DFT results

According to HSE06 hybrid DFT, Se_N (site 8 of 8) in ordered Ge0.5Si2.5N4 (No. 6) (site fraction 1/16) (remark: doubtful) has a calculated largest energy gap near the Fermi level of 1.485 eV.
At the DFT-LDA level, the (11-20) ordered PbSe0.5Te0.5 surface (No. 166) (8.9 Å thick film) shows a CBM depth below vacuum of 3.90 eV.
At the DFT (PBEsol) level, the (11-20) ordered HgS0.6Se0.4 surface (No. 160) (4.2 Å thick film) shows a surface energy γ of 0.15 J/m^2.
According to revPBE+D3(BJ), a (11-20) film of ordered InP0.5Sb0.5 (film thickness ~9 Å, {110}-oriented with respect to the parent cubic axes) has a VBM depth below vacuum of 4.77 eV.
At the DFT (PBE) level, In_Al× in ordered InGa0.5Al0.5O3 (No. 146) (40-atom supercell, referenced to the pure elements) shows an energy of formation of 4.11 eV.
According to DFT (PBEsol), the (100) Co3Fe surface (No. 10) (8.4 Å thick film) has a surface energy γ of 2.90 J/m^2.
At the PET-OMat-S (machine-learned potential) level, H_i× in Si2CGe (No. 156) (36-atom supercell, referenced to the pure elements) shows an energy of formation of 0.79 eV.
At the PBE0@PBE level, the (010) orthorhombic PbF2 surface (9.6 Å thick film) shows a CBM depth below vacuum of 1.25 eV.
In the lab, undoped TiBaO3 (Pm-3m) shows a band gap of 3.41 eV (thermal gap from high-temperature equilibrium conductivity (above 600 C), conductivity minimum vs PO2). According to DFT (PBEsol), V_O× in cubic TiBaO3 (No. 221) (supercell size: 35 atoms) has a calculated largest energy gap near the Fermi level of 2.105 eV and a calculated occupied-unoccupied gap of 0.000 eV.
At the DFT (PBE) level, NbVO4 (No. 113) shows a net spin moment of 0.33 μB/atom.
According to PBEsol+D3(BJ), Zn2Cd2Se2STe (Pmm2) (remark: doubtful: it includes the strain energy of another functional's geometry) has a formation energy of -0.49 eV atom⁻¹.
According to PET-OMat-S (machine-learned potential), Ta2NbB2 (P4/mbm) has a bulk modulus B of 252 GPa.
Experimentally, BN (cubic, F-43m) has an electron affinity of -0.3 eV. According to PBE0, a sheet of BN (P-6m2) (1 layer) has a CBM depth below vacuum of 0.69 eV.
At the MACE-MPA-0 (machine-learned potential) level, In4As3P (P-43m) shows a formation energy of -0.24 eV atom⁻¹.
At the r2SCAN meta-GGA level, Pd2CoHf3Ge3 (No. 38) shows a N(E) within ~0.2 eV of EF of 0.548 states/eV per atom.
According to r2SCAN meta-GGA, the (110) NbTiGe4 surface (No. 22) (8.6 Å thick film) has an E_vac − EF of 4.08 eV.
At the SevenNet-l3i5 (machine-learned potential) level, the (001) ε-FeSi-type NiSi surface (6.8 Å thick film) shows a surface energy γ of 0.79 J/m^2.
According to r2SCAN meta-GGA, the (100) ordered Ga0.5Al0.5As surface (No. 31) (6.1 Å thick film) has a mean nearest-neighbor separation of 2.438 Å, a slab thickness between the outermost nuclei of 4.477 Å and a separation of the closest pair of atoms of 2.422 Å.
According to r2SCAN meta-GGA, Ge_Al (site 2 of 2) in Al2InN3 (No. 36) (site fraction 1/8) has an a of 3.229 Å, a b of 17.35 Å, a c lattice constant of 5.185 Å, a doped-site bond distance d_avg, averaged over the 4 nearest neighbours of 1.907 Å and a change in average atomic volume of 1.665 %.
At the DFT (PBE) level, the (100) IrTiSi2 surface (No. 31) (7.9 Å thick film) shows an E_vac − EF of 4.68 eV.
At the DFT (PBEsol) level, the (110) OsCaSrH6 surface (No. 216) (5.2 Å thick film) shows a calculated band-gap energy of 2.21 eV.
According to DFT (PBEsol), In_Li× in LiInO (No. 123) (supercell size: 24 atoms) has a N(E) within ~0.4 eV of EF of 0.152 states/eV per atom.
According to DFT (PBE), a (0001) film of LaCl3 (approximately 9 Å thick, with F on the outermost Cl sites) has a CBM depth below vacuum of 2.66 eV.
At the DFT-LDA level, ordered Ge1.5Sn0.5SiN4 (No. 6) (remark: doubtful) shows a hole eff. mass (directional harmonic avg.) of 1.442 m_0.
According to r2SCAN meta-GGA, AlCu2Ag2 (No. 107) has a calculated band-gap energy of 0.00 eV.
According to vdW-DF, Pt4S2SbSe5 (No. 156) (dopants on mutually distant sites) (remark: doubtful: it includes the strain energy of another functional's geometry) has a pairwise interaction energy ΔE_int (positive = repulsive) of -0.174 eV.
According to DFT-LDA, the (100) surface of GaAl2As3 (Imm2) (6.1 Å film) (remark: doubtful: it includes the strain energy of another functional's geometry) has a surface energy γ of 0.95 J/m^2.
At the vdW-DF-cx level, AgLiCl2 (No. 160) shows a V/N of 23.9 Å3/atom.
Experimentally, PtS2 (P-3m1) has an optical gap of 1.6 eV (nanostructure, 1 layer). According to HSE06 hybrid DFT, a sheet of PtS2 (No. 164) (2L) has a calculated band-gap energy of 1.49 eV.
At the DFT (PBEsol) level, Cl_S (site 1 of 4) in ordered Mg0.25Zn0.75S (No. 6) (site fraction 1/16) shows an a of 6.295 Å, a b of 3.871 Å, a c lattice constant of 6.733 Å, a doped-site bond distance d_avg, averaged over the 4 nearest neighbours of 2.572 Å and a change in average atomic volume of 2.329 %.
At the DFT (PBEsol) level, PbMg (No. 123) shows a N(E) within ~0.2 eV of EF of 0.450 states/eV per atom and a mean Fermi speed of 11.94 10⁵ m/s.
At the SevenNet-0 (machine-learned potential) level, V_N× (site 3 of 4) in Nb3Zr2CN4 (No. 8) (30-atom supercell, referenced to the pure elements) shows an energy of formation of 2.36 eV.